DFT results

With HSE12, we obtain for Zr substituting for Ta (site 2 of 2) in HfTa2NbC4 (space group Pmm2) (1 in 8) a density of states N(E) averaged over approximately EF ± 0.4 eV of 0.247 states/eV per atom. Calculations on AlCo5Ni6 (space group Immm) with EAM (force field) yield a G_VRH of 62.47 GPa, a VRH-averaged elastic modulus E of 165.7 GPa, an ω_max(Γ) of the simulation cell of 334.3 cm-1, a Hill-averaged Poisson ratio of 0.326, a polycrystalline longitudinal sound velocity of 5.434 km/s and a polycrystalline transverse sound velocity of 2.760 km/s. Calculations on a substitutional Au impurity at the Al site in D019 AlTi3 (site fraction 1/6) with optB88-vdW (remark: doubtful: it includes the strain energy of another functional's geometry) yield a substitutional energy of 0.37 eV. With HSE06, we obtain for a neutral missing Sc atom in Bi2Sc2K2Se (space group I4/mmm) (35 atoms per supercell, pure elements as reference) (remark: doubtful: it includes the strain energy of another functional's geometry) an E_f of 2.24 eV. With PBEsol, we obtain for the (001) surface of ScAu8Ga2 (space group C2/m) (6.5 Å film) a surface formation energy of 0.92 J/m^2. With r2SCAN+SOC, we obtain for a neutral Ga vacancy in GaAl3N2As2 (space group Pm) (32-atom cell, from the pure elements) (remark: doubtful: it includes the strain energy of another functional's geometry) an E_f of 2.90 eV. In the lab, LaIr2 (Fd-3m) shows a volume of 18.92 Å³/atom (diffraction). With r2SCAN, we obtain for LaIr2 (space group Fd-3m) an average volume per atom of 19.0 Å³/atom. Calculations on the ZnCd3S2Se2(010) surface (space group Amm2) (d_slab = 15.8 Å) with TASK yield an electron affinity of 3.11 eV. With vdW-DF2, we obtain for Cu2Sb2Se5 (space group C2/m) an average volume per atom of 28.9 Å³/atom. Calculations on a substitutional Mo impurity at the Cu site in stannite HgCu2SiTe4 (space group I-42m) (site fraction 1/8) with r2SCAN yield a computed ε(lowest unoccupied) − ε(highest occupied) of 0.000 eV. With rMS-RPBEl, we obtain for the (001) surface of Nb2Ni7 (space group C2/m) (11.7 Å film) a density of states N(E) averaged over approximately EF ± 0.2 eV of 0.899 states/eV per atom. With r2SCAN, we obtain for Cl substituting for Po in Fr5CuO2Po (space group P4/mmm) (1 in 4) an a-axis length of 6.127 Å, a lattice parameter c of 9.682 Å, an average nearest-neighbor distance at the 12-coordinate dopant site of 4.136 Å and a relative variation of the volume per atom of -1.119 %. Calculations on the Nb2Na2Se3S(11-20) surface (space group P3m1) (d_slab = 8.7 Å) with HSE06 (remark: doubtful: it includes the strain energy of another functional's geometry) yield a surface formation energy of 0.93 J/m^2. Calculations on a neutral missing Si atom in Os2YSi2 (space group I4/mmm) (25 atoms per supercell, pure elements as reference) with MACE-MPA-0 (machine-learned potential) yield an E_f of 3.91 eV. Calculations on SrCaPt8B2 (space group P6/mmm) with LDA (remark: doubtful: it includes the strain energy of another functional's geometry) yield a heat of formation of -0.68 eV per atom. Calculations on the AlRu2W(110) surface (space group Fm-3m) (d_slab = 8.6 Å) with r2SCAN yield a mean distance to the closest neighbouring atom of 2.553 Å, an extent of the slab's atomic coordinates along the surface normal of 6.868 Å and a shortest nearest-neighbor distance of 2.494 Å. With rMS-RPBEl, we obtain for SbAsSSe2 (space group Cm) a CBM effective mass of 0.19 m_0. Calculations on the In4MgCa3(110) surface (space group P4/mmm) (d_slab = 10.5 Å) with PBEsol (remark: doubtful: the cells may differ in a second way, such as a distortion that only some of them made, so their differences needn't come from the stated change) yield a density of states N(E) averaged over approximately EF ± 0.2 eV of 0.500 states/eV per atom. With r2SCAN, we obtain for a (100) thin film of Sn4Rh3 (≈12 Å thick, Rh → Ni substitution at the outermost Rh sites) a workfunction of 4.23 eV. With SevenNet-0 (machine-learned potential), we obtain for neutral antisite Ir on the Co sublattice (next to 4 Fe and 8 Ir) in Co3Ir4Fe (space group I4/mmm) (32 atoms per supercell, pure elements as reference) an E_f of -0.06 eV. With r2SCAN, we obtain for a substitutional Sn impurity at the Si site in RhLaSi (space group P213) (site fraction 1/8) a substitutional energy of 0.79 eV. Calculations on Al5CuPtSr (space group Imm2) with HSE06 yield a density of states N(E) averaged over approximately EF ± 0.4 eV of 0.236 states/eV per atom. Calculations on a substitutional Bi impurity at the Pt site in cooperite (PtS) (site fraction 1/16) with r2SCAN yield a substitutional energy of 1.60 eV. Calculations on SnGeS3 (space group P21/c) with rev-vdW-DF2 yield a heat of formation of -0.50 eV per atom.